First-principles data

1. Sr₂TeF₂ (No. 139): DFT-r2SCAN density 4.96 g/cm³, energy above competing phases 16 meV/atom, cohesive energy 4.87 eV/atom
2. B2 GaRu: DFT-r2SCAN formation energy -0.32 eV/atom [experimental value: formation enthalpy -70.8 kJ/mol, or -0.3669 eV/atom (powder, high-temperature direct synthesis calorimetry)]
3. sulvanite-type copper tantalum telluride: DFT-HSE06 calculated band gap 1.73 eV
4. Al₃Nb₃C (No. 227): DFT-r2SCAN bulk modulus 188 GPa
5. Ir₂Co₁₃ (No. 2): DFT-r2SCAN largest atomic moment 2.02 μB, magnetisation 1.78 T, size of the spin polarisation at Fermi level 60 %, lead of parallel spins over the best other order 55 meV per magnetic atom
6. ordered Sr₀.₈Ca₀.₂Cl₂ (No. 71): r2SCAN+rVV10 volume 27.3 Å³/atom
7. Fe₃YBa₂O₈ (No. 123): DFT-r2SCAN largest atomic moment 3.71 μB, magnetisation 0.00 T, lead of parallel spins over the best other order -309 meV per magnetic atom [experimental value: ordered moment 3.49 μB (for Fe, 295 K, neutron powder diffraction)]
8. orthorhombic BaF2 (Pnma): DFT-r2SCAN shear modulus 21 GPa, Young's modulus 56 GPa [experimental value: BaF2 (Fm-3m): shear modulus 25 GPa, Young's modulus 65.6 GPa]